Cs2EuNb6Br18 (space group R-3) by HSE06 hybrid DFT => computed band gap 1.28 eV
KGdMnSe$_3$ (space group Cmcm) by HSE06 hybrid DFT => computed band gap 2.84 eV
Ni4PdPt (space group C2/m) by HSE06 hybrid DFT => computed band gap 0.00 eV
LiP$_4$N$_7$ (space group Pmn2$_1$) by HSE06 hybrid DFT => computed band gap 5.73 eV
Y$_2$Fe$_5$B$_4$ (space group Fmmm) by r2SCAN meta-GGA => computed band gap 0.00 eV
C$_{10}$H$_6$Br$_4$Cl$_2$CuN$_2$ (space group C2/c) by r2SCAN+rVV10 => computed band gap 1.37 eV
C$_{12}$H$_{24}$CoN$_{18}$O$_{10}$ (space group P-1) by r2SCAN+rVV10 => computed band gap 1.83 eV
SbOSe (space group C2) by HSE06 hybrid DFT => computed band gap 1.48 eV
In2Se3 (space group Cc) by HSE06 hybrid DFT => computed band gap 1.48 eV [expt.: In2Se3 (alpha (3R), rhombohedral layered, R3m): band gap 1.25 eV (300 K, scanning tunnelling spectroscopy)]
stannite Cu2ZnSiS4 (space group I-42m) by HSE06 hybrid DFT => computed band gap 2.55 eV [expt.: Cu2ZnSiS4 (orthorhombic, wurtzite-derived, Pmn21): band gap 2.94 eV]
BaSrAg$_2$P$_2$ (space group P-3m1) by HSE06 hybrid DFT => computed band gap 0.73 eV
AlCl4 (space group C2/m) by HSE06 hybrid DFT => computed band gap 4.11 eV
Tl2Te (space group C2/c) by r2SCAN+rVV10 => computed band gap 0.65 eV
CaPt$_2$ZnSi$_2$ (space group P-3m1) by HSE06 hybrid DFT => computed band gap 0.00 eV
Hg$_2$In$_3$TiCl$_6$ (space group C2/m) by HSE06 hybrid DFT => computed band gap 0.00 eV
CaCu$_2$F$_6$ (space group I4/mmm) by HSE06 hybrid DFT => computed band gap 4.05 eV
Pu2F5 (space group C2/c) by HSE06 hybrid DFT => computed band gap 1.52 eV
TlCoFe2Br8 (space group P1) by HSE06 hybrid DFT => computed band gap 1.59 eV
NaBaMoN3 (space group C2/c) by HSE06 hybrid DFT => computed band gap 2.07 eV
CsCrPuS$_3$ (space group Cmcm) by r2SCAN+rVV10 => computed band gap 0.00 eV
Ba3Ru2OsO9 (space group R-3m) by HSE06 hybrid DFT => computed band gap 0.68 eV
α-CrF4 (space group P42/mnm) by HSE06 hybrid DFT => computed band gap 3.49 eV
RbCrP$_2$Se$_4$S$_3$ (space group C2) by HSE06 hybrid DFT => computed band gap 2.68 eV
Hf6FeSb2 (space group P-62m) by r2SCAN meta-GGA => computed band gap 0.00 eV